compound	space group	system	experiment	method	remark	result
wurtzite Al0.75Sc0.25N alloyed with La at 16.7% of the cation sites	-	(0001) thin film, in-plane biaxial strain +3%, one Al28Sc12La8N48 quasirandom supercell, homogeneous ferroelectric switching along the path through the planar h-BN-like configuration	-	r2SCAN	the same calculation in r2SCAN+rVV10 missed its lab check; real films switch at far lower fields	intrinsic coercive field from the maximum slope of the switching path, forward 20.2 MV/cm; E_c,int from the path's maximum slope, backward direction 20.4 MV/cm
substitutional N at the O site in a-InGaZnO with In:Ga:Zn = 1:4:1	-	mean over 6 sites with 3 Ga around the replaced O	-	HSE06	a learned potential made the glass; not checked against measurements, and a related check on crystals missed	trap level E_t − E_v (+/-) 1.86 eV
AlFI2* → AlFI* + I* on Al/Ir-terminated IrAl(110)	-	-	-	rev-vdW-DF2	-	d_TS(Al-I), breaking bond 3.24 angstrom; TS imaginary mode frequency with a frozen slab (absolute value) 22 cm-1; q_ads(TS), net Bader charge 0.43 e; E_ZPE(TS) − E_ZPE(IS) -0.01 eV
activated complex through which SiH2Cl2 oxidatively adds to RhCl(CO) in the gas phase to yield RhH(SiHCl2)Cl(CO)	-	on the triplet potential energy surface, elementary step 2 of 2	-	ωB97X-D3(BJ)	-	absolute frequency of the imaginary mode 329 cm-1; net charge of the first reactant fragment from Hirshfeld population analysis 0.09 e; excess of spin-up over spin-down electrons on the first reactant's atoms 1.57
HfF4(100) surface	-	reaction Hf(C2H5)* + F* + C2H6(g) → Hf(C2H5)2* + HF(g) at a top Hf atom (originally bonded to 6 F), A = 1.52 nm² per surface cell	-	HSE06-D3(BJ)//r2SCAN+rVV10	not checked against measurements	ligand uptake energy (negative = exothermic) 2.72 eV
one Br atom filling a single Si vacancy 0.4 Å beneath the Sc-terminated (010) facet of ScSi	-	axes c < a < b, Br relaxes off the site	-	rev-vdW-DF2	this method missed its lab check on pure metals	substitution energy ΔE_sub (Br source: HBr gas minus 0.5 H2, Si sink: solid Si) -1.42 eV; segregation energy relative to the equivalent site 5.4 Å below the surface (negative if this site is favored) -2.71 eV
hexafluorobutadiene adsorbed on hydroxylated monoclinic HfO2(-111), with 2.3 terminal OH, 2.3 bridging OH and 2.3 H2O per nm²	-	molecular adsorption, coverage 0.76 nm⁻²	-	r2SCAN+rVV10	at best metastable, as a reacted form is lower in r2SCAN+rVV10	net Bader charge of the adsorbate -0.04 e; adsorbate-induced shift of the vacuum level -0.25 eV
adsorbed ReF6 on bare Cu(111)	-	molecular adsorption, coverage 1.14 nm⁻²	-	r2SCAN+rVV10	-	net Bader charge of the adsorbate -1.02 e; adsorption-induced work function change 1.46 eV; unsigned net spin moment of the adsorbate by Hirshfeld population analysis 2.18 μB
IrSi (1 1 0)	Pnma	outer planes as cut: Si/Si/Ir2/Si at depths of 0.0/0.4/0.9/1.4 Å, axes: 5.6 × 3.3 × 6.3 Å	IrSi (Pnma): work function = 5.08 eV (photoemission in UHV)	rev-vdW-DF2	not checked against measurements	electron work function 4.83 eV
the gas-phase reaction Cu(acnac)2 → Cu(acnac) + acnac	-	acnac: 4-methylamino-3-penten-2-onato	-	PBE0-D3(BJ)	not checked against measurements	bond-breaking enthalpy at 298 K 284.1 kJ/mol; reaction entropy ΔS_r (298 K, 1 bar) 214 J/(mol K)
gaseous AlH3(NEtMe2)	-	name: (ethyldimethylamine)trihydridoaluminium (DMEAA)	-	ωB97X-D3(BJ)	-	ZPE correction 4.735 eV
α-cristobalite SiO2(101) with 4.9 single Si-OH groups per nm²	-	reaction O-Hf(NEt2)3* → O-Hf(NHEt)(NEt2)2* + CH2=CH2 (alkene elimination; following O-H* + Hf(NEt2)4 → O-Hf(NEt2)3* + HNEt2; the grafted Hf is bonded to one O and one OH of the surface), lateral cell area of 1.63 nm²	-	transition-state theory on rev-vdW-DF2//r2SCAN+rVV10	not checked against measurements	log10 k (s⁻¹) for barrier crossing starting from an intermediate, 100 °C -16.9; log10 k (s⁻¹) for barrier crossing starting from an intermediate, 200 °C -10.5; log10 k (s⁻¹) for barrier crossing starting from an intermediate, 300 °C -6.4; log10 k (s⁻¹) for barrier crossing starting from an intermediate, 400 °C -3.4
substitutional N at the O site in a-InGaZnO with In:Ga:Zn = 1:2:1	-	-	-	r2SCAN	a learned potential made the glass; not checked against measurements, and a related check on crystals missed; the sites that gave a value needn't be typical	standard deviation across sites of the reaction energy ΔE for V_O (q = 0) + ½N2 → filled vacancy (q = -1) at E_F = E_CBM 0.34 eV; standard deviation across sites of the reaction energy ΔE for V_O (q = +2) + ½N2 → filled vacancy (q = -1) at E_F = E_CBM 0.59 eV
the reaction cyclo[C(CH2CH2)CH(O)CHCHCHCH]* → cyclo[C(CHCH2)CH(O)CHCHCHCH]* + H* on Ru(10-15)	-	-	-	r2SCAN+rVV10//rev-vdW-DF2	not checked against measurements	reaction energy at infinite separation of the adsorbed species -0.66 eV
NiAl	Pm-3m	Fe migration by the vacancy mechanism, on Ni's site, paired with a vacancy of Ni	-	PBEsol on r2SCAN geometries	not checked against measurements; an upper bound; activation energies built on it missed their lab check	migration barrier in all three dimensions 2.95 eV; energy of the highest solute–vacancy exchange transition state above the lowest-energy solute–vacancy pair 2.95 eV
vacancy-compensated Mg-doped Pca2₁ Hf0.5Zr0.5O2, Mg on 6.25% of cation sites and vacancies on 3.12% of O sites	-	(001) film, in-plane biaxial strain 0%, a single quasi-random Hf15Zr15Mg2O62 configuration	-	r2SCAN+rVV10	not checked against measurements	lattice constant a 5.220 angstrom; b 5.045 angstrom; c-axis lattice constant 5.078 angstrom
Ca + Zn system (two neutral atoms in free space)	-	lowest electronic state found, relative to the separated-atom limit	-	scalar-relativistic CCSD(T)	not checked against measurements	potential energy of interaction with the atoms 0.2 Å apart 11116.9 eV; potential energy of interaction with the atoms 0.25 Å apart 6787.5 eV; potential energy of interaction with the atoms 0.35 Å apart 2963.5 eV; potential energy of interaction with the atoms 0.4 Å apart 2107.7 eV; potential energy of interaction with the atoms 0.45 Å apart 1546.8 eV; potential energy of interaction with the atoms 0.5 Å apart 1119.1 eV
Al2Ru2LaB	P4/mmm	r2SCAN-optimized geometry	-	r2SCAN + Boltzmann transport with a constant mean free path	not checked against measurements	relative resistivity change in a transverse magnetic field (orbital effect, averaged over three axes, B times mean free path of 100 T nm) 1.6 %; relative resistivity change in a transverse magnetic field (orbital effect, averaged over three axes, B times mean free path of 1000 T nm) 58 %; longitudinal orbital magnetoresistance Δρ/ρ at Bℓ = 100 T nm, averaged over three axes 0.49 %; longitudinal orbital magnetoresistance Δρ/ρ at Bℓ = 1000 T nm, averaged over three axes 13 %
F/W(110) with 10.6 F atoms nm⁻² adsorbed on the originally clean surface	-	removal of one surface atom as W(g), A = 0.85 nm² per surface cell	-	rev-vdW-DF2//r2SCAN+rVV10	not checked against measurements; an upper bound	energy required for removal at the least strongly held site found, any ligands being taken from the surface 8.78 eV
the Σ3 (77-5)/(-1 -1 11)[1-10] asymmetric tilt grain boundary in diamond-cubic Si	-	-	-	r2SCAN	not checked against measurements; a lower structure may exist; may depend on the cell's size	GBE (grain boundary energy) 0.878 J/m²; ΔV/A 0.29 angstrom
gaseous Nb(NH2)2⁻	-	triplet, anion of: diamidoniobium	-	ωB97M-V//ωB97X-D3(BJ)	-	electronic energy of the S = 2 state relative to the S = 1 state 0.32 eV
amorphous InGaZnO4 (a-InGaZnO4)	-	Ga atom (bonded to 5 O; 3.45 Å from the defect) at an O vacancy holding one H (charge -1; as H on metal; the missing O was bonded to 2 Ga and 1 Zn; nearest metals In at 2.0 Å, In at 2.1 Å, In at 2.4 Å, Ga at 2.8 Å and Ga at 3.5 Å)	-	LAK on r2SCAN geometries	such values missed their lab check; a learned potential made the glass; it may ionize in a larger cell; metals trap two of the electrons, and in HSE06 such forms are almost never as stable as charge +1	⁷¹Ga NMR quadrupolar coupling parameter C_Q -13.4 MHz
theta-TaN	P-6m2	B on N's site	-	r2SCAN	not checked against measurements	relaxation volume 3.8 Å3; slope of the defect formation energy versus biaxial strain in the (001) plane (tensile positive) -170 meV/%; formation energy change per unit tensile strain under [100] uniaxial stress -60 meV/%
aqueous [Zn(C2H2N3)(H2O)5]⁺ ion	-	octahedral, singlet, ligand bound by 1 ring N; ligand, in any protonation state: 1,2,3-triazole	-	ωB97M-V/SMD//B3LYP-D4 with 12 explicit outer waters	-	total IAO charge on the outer water molecules 0.21 e
unimolecular decomposition of the isolated Mo(CO)4(PH3) cation to Mo(CO)4 + PH3⁺	-	-	-	ωB97M-V//ωB97X-D3(BJ)	not checked against measurements; far from the other functionals	fragmentation energy at 0 K 3.78 eV
amorphous In-Ga-Zn oxide (In:Ga:Zn = 1:1:2)	-	In atom (neighbours O at 2.05, 2.15, 2.15, 2.26, 2.31 and 2.36 Å; nearest metal Zn at 3.02 Å; 5.19 Å from the defect) at an O vacancy (charge +1; the missing O was bonded to 1 In and 2 Zn; nearest metals Zn at 1.9 Å, In at 2.0 Å, Zn at 2.4 Å, Zn at 2.8 Å and In at 3.4 Å)	-	r2SCAN	not checked against measurements; a learned potential made the glass; this method's Ga and In couplings were 30 to 70% too small in two measured radicals; the isotropic part lacks core polarization; this form is never the stable one in HSE06	¹¹⁵In hyperfine tensor average (A_xx + A_yy + A_zz)/3 141 MHz; ¹¹⁵In hyperfine coupling tensor principal component (smallest in magnitude) 138 MHz; principal hyperfine parameter A_ii of ¹¹⁵In (second largest in magnitude) 138 MHz; ¹¹⁵In HFCC (largest-magnitude principal component) 146 MHz
He + S system (two neutral atoms in free space)	-	lowest electronic state found, relative to the separated-atom limit	-	scalar-relativistic PBE0	not checked against measurements	potential energy of interaction with the atoms 2 Å apart 0.529 eV; potential energy of interaction with the atoms 2.2 Å apart 0.261 eV; potential energy of interaction with the atoms 2.4 Å apart 0.124 eV; potential energy of interaction with the atoms 2.6 Å apart 0.056 eV; potential energy of interaction with the atoms 2.8 Å apart 0.023 eV
amorphous Si3N4 (4.3 NH2 and 4.3 NH per nm²) relative to amorphous SiO2 (4.1 OH per nm²)	-	initial uptake of dicarbonyl(cyclopentadienyl)(ethyl)ruthenium with no inhibitor, precursor pressure at the surface 10 Pa	-	transition-state theory on HSE06-D3(BJ)//r2SCAN+rVV10 (no better than guessing on published processes)	r2SCAN+rVV10 missed its lab check on sticking probabilities; first steps on ideal surfaces, not a film's selectivity; one patch of a glass that a learned potential made; the slab has a lower form; this approach missed its lab check on selectivity; uptake on SiO2 is rough	log10 of the ratio of the uptake rate on Si3N4 to that on SiO2 at 150 °C -5.1; log10 of the ratio of the uptake rate on Si3N4 to that on SiO2 at 250 °C -5.4
H interstitial in amorphous In-Ga-Zn-O (In:Ga:Zn = 2:1:3)	-	site mean	-	DD-PBE0	a learned potential made the glass; leaves out levels buried in the valence band, so may be too shallow	occupied H single-particle level referenced to the conduction band edge, charge -1 -2.53 eV
Al3Pd2	P-3m1	Pd-rich by 0.2 at.%	-	PBEsol + transition-state theory with r2SCAN vibrations	the same calculation in r2SCAN missed its lab check on diffusion in compounds; a lower path may exist	activation energy for net-transport (non-tracer) diffusion of whole formula units along the c axis at 300 °C 3.82 eV; lg(D_∥c/(cm²/s)) for net, non-tracer transport of complete formula units, T = 100 °C -48.1; lg(D_∥c/(cm²/s)) for net, non-tracer transport of complete formula units, T = 300 °C -30.1; lg(D_∥c/(cm²/s)) for net, non-tracer transport of complete formula units, T = 400 °C -25.1
Al,Nb co-doped antipolar orthorhombic Pbca HfO2 with 12.5% Al and 12.5% Nb on the cation sites	-	zero pressure, one Hf24Al4Nb4O64 SQS	-	HSE06 on r2SCAN+rVV10 geometries	not checked against measurements	energy of the highest filled state with respect to the polar Pca2_1 phase's, with the anions as the alignment reference -0.04 eV; conduction band edge relative to that of the polar Pca21 phase, with levels aligned at the anions -0.25 eV
InN	-	Si substitutional on In	-	HSE06 + a hydrogenic model with r2SCAN's band mass	an unsure finite-size correction; this method missed its lab check	trap level E_t − E_v (+/0) 0.68 eV; trap depth E_c − E_t (+/0) 0.00 eV